DFT results

We ran HSE06+D3 on cubic ZnS and found that its theoretical direct band gap is 3.46 eV, its density ρ is 4.20 g/cc and its energy above the convex hull of competing phases is -541 meV/atom. As measured, it has a band gap of 3.84 eV (β, zincblende) and a density of 4.09 g/cm³ (β, 300 K).

We ran r²SCAN on SrNiO2 in Cmcm and found that its average volume per atom is 14 Å3/atom. As measured, it has a volume of 14.34 Å³/atom (diffraction).

We ran r²SCAN on ordered Na0.875Li0.125(111) in P4/nmm and found that its γ_surf is 0.3 J m⁻².

We ran r²SCAN on MoSi62As in R3m (remark: the magnetic order is undecided) and found that its maximum magnetic moment on an individual atom is 0.67 μ_B, its volume magnetization μ0M is 0.01 T and its min(E_non-FM) − EFM is 1 meV per magnetic atom.

We ran r²SCAN on Be3B2O3N2 in R3m and found that its density ρ is 3.22 g/cc and its cohesive energy (E_coh) is 6.42 eV/atom.

We ran r2SCAN+rVV10 on Na2BaPb2TeSe3 in R3m and found that its density ρ is 5.79 g/cc and its cohesive energy (E_coh) is 3.53 eV/atom.

When Ta6NbVP8(111) in Cmm2 is calculated with r²SCAN, the γ_surf is 2.3 J m⁻².

We ran r²SCAN on HgMoO4 in C2/c and found that its density ρ is 7.24 g/cc, its energy above the convex hull of competing phases is -63 meV/atom and its cohesive energy (E_coh) is 4.49 eV/atom.

We ran r²SCAN on KAg3GaTa3O12 in R-3m and found that its net magnetization is 0.1 μB per atom.

We ran r2SCAN+U on a neutral O vacancy in Ni(HCO3)2 in P21/c and found that its net moment change per monovacancy (ΔM_vac) is 0.00 μ_B.

We ran evGW0 from r2SCAN on CdI2-type HfS2 and found that its minimum direct band gap (evGW0) is 3.27 eV.

We ran r²SCAN on LuHf2ZrN5 in Cmc2_1 and found that its average volume per atom is 12 Å3/atom.